Computed values

## TaMoCo5Pt (space group Amm2)
r²SCAN results
density of states N(E) averaged over approximately EF ± 0.4 eV: 0.647 states/eV per atom
spin polarization P close to the Fermi level: -13.63 %
largest local spin magnetic moment μ_spin: 1.173 μB

## Cs5AuO2Se (space group P4/mmm), neutral selenium-on-gold antisite defect, 36-site supercell
HSE results
remark: doubtful: differences from other cells or methods may come from unequal k-meshes, smearings or other settings
calculated largest energy gap near the Fermi level: 1.165 eV
calculated energy separation between the highest filled and lowest empty states: 1.165 eV

## Ta3WMo (space group C2/m)
HSE results
calculated bandgap: 0.00 eV

## NbMo2S2Se4 (space group Cm), nanosheet, number of layers: 2
r²SCAN+D3(BJ) results
WF: 5.73 eV

## Mg4Pt2GaGe (space group P-6m2)
SevenNet-0 (machine-learned potential) results
modulus of rigidity (Hill average): 25.80 GPa
E_VRH: 70.78 GPa
stiffness matrix element C11: 138.0 GPa
stiffness matrix element C12: 101.5 GPa
stiffness matrix element C13: 54.22 GPa
stiffness matrix element C33: 139.1 GPa

## Ni3Fe (space group P4/nmm), (100) surface, 3.7 Å film
HSE results
remark: doubtful: it includes the strain energy of another functional's geometry
surface energy σ: 1.74 J/m^2

## ZrGaSe (space group P4/nmm), phosphorus-on-selenium substitution, 1 of 8 replaced
GAM results
density of states N(E) averaged over approximately EF ± 0.4 eV: 0.461 states/eV per atom

## Ru4Ni3PtAl8 (space group I4/mmm)
SevenNet-l3i5 (machine-learned potential) results
atomic volume: 13.2 A^3/atom

## LaPd7As2 (space group I4/mmm)
r²SCAN results
E_f: -0.56 eV per atom

## Mg2Au9 (space group P-1)
r²SCAN results
unit cell dimension a: 4.095 Å
b-axis lattice constant: 6.520 Å
c lattice constant: 7.710 Å

## (110) baddeleyite-type hafnium(IV) oxide surface, t_film = 3.6 Å
SevenNet-l3i5 (machine-learned potential) results
surface energy σ: 1.07 J/m^2

## (10-10) dinickel silicide surface (space group P-62m), t_film = 5.5 Å
HSE results
calculated bandgap: 0.00 eV
experimental value: bulk Ni2Si (Pnma): band gap = 0 eV (metallic, no gap)

## Ta4Rh, (110) surface slab, ~10 Å thick ({310} of the parent cubic lattice)
HSE results
density of states N(E) averaged over approximately EF ± 0.2 eV: 0.892 states/eV per atom

## (100) ScRu2Ga2 surface (space group P4/mbm), t_film = 10.6 Å
r²SCAN results
density of states N(E) averaged over approximately EF ± 0.2 eV: 0.483 states/eV per atom

## Ta7Mo (space group Pmmm)
r²SCAN results
unit cell dimension a: 3.284 Å
b-axis lattice constant: 4.650 Å
c lattice constant: 9.281 Å

## BaMgAu2 (space group R-3m)
GGA-PBEsol results
calculated bandgap: 0.00 eV

## YGe2NbO6 (space group Amm2)
LDA results
remark: doubtful: it includes the strain energy of another functional's geometry
E_f: -2.51 eV per atom

## La2Au4InGa3 (space group P-4m2)
GGA-PBEsol results
density of states N(E) averaged over approximately EF ± 0.4 eV: 0.531 states/eV per atom

## VMoTaO6 (space group P-421m)
MACE-MPA-0 (machine-learned potential) results
remark: doubtful: it relaxed to a cell whose proportions differ from the given one's by over 8%
atomic volume: 11.8 A^3/atom

## niobium(IV) sulfide (space group P-6m2), nanosheet, number of layers: 2
HSEsol results
calculated bandgap: 0.00 eV
experimental value: bulk NbS2 (P63/mmc): band gap = 0 eV (a metal, no gap)

## Nb3CN2 (space group P-62m)
GGA-PBEsol results
density of states N(E) averaged over approximately EF ± 0.2 eV: 0.425 states/eV per atom
modulus of rigidity (Hill average): 198.0 GPa
E_VRH: 492.7 GPa
stiffness matrix element C11: 558.5 GPa
stiffness matrix element C12: 216.5 GPa
stiffness matrix element C13: 135.1 GPa

## SrPd2InSn, (100) surface slab, ≈9-Å-thick layer with the outermost Sn substituted by Ge, indices in the ordered crystal's lattice basis
vdW-DF2 results
WF: 4.01 eV

## TaRu6Al5 (space group C2/m), Au substituting for Ru (next to 7 Al, 6 Ru and 1 Ta), 1 in 18
SevenNet-0 (machine-learned potential) results
energy of substitution: 0.38 eV

## (010) TiNbMo4 surface (space group Cmmm), t_film = 14.3 Å
SG4 results
remark: doubtful
density of states N(E) averaged over approximately EF ± 0.2 eV: 1.193 states/eV per atom